First-principles data

Calculations on Rb2Ba3Mo3Re2O20 (#88) with DFT (r2SCAN) yield a mean atomic volume of 17.4 Å^3/atom.
With DFT (r2SCAN), we obtain for fcc Pd a mean atomic volume of 15.0 Å^3/atom. In the lab, it shows a volume of 14.75 Å³/atom (diffraction).
Calculations on KLaGeO4 (#62) with r2SCAN+rVV10 yield a mean atomic volume of 16.8 Å^3/atom.
Calculations on Li2SrCu2N2 (#127) with DFT (r2SCAN) yield a mean atomic volume of 13.7 Å^3/atom.
With r2SCAN+rVV10, we obtain for RbHf2Ta5Bi (P4/nmm) (no spin) a mean atomic volume of 23.9 Å^3/atom.
Calculations on Pd2Nb5W2N6 (#160) with r2SCAN+rVV10 yield a mean atomic volume of 11.6 Å^3/atom.
With DFT (r2SCAN), we obtain for GaB4As5 (I-4) a mean atomic volume of 15.2 Å^3/atom.
Calculations on Ba2GaSbO6 (#225) with DFT (r2SCAN) yield a mean atomic volume of 13.1 Å^3/atom.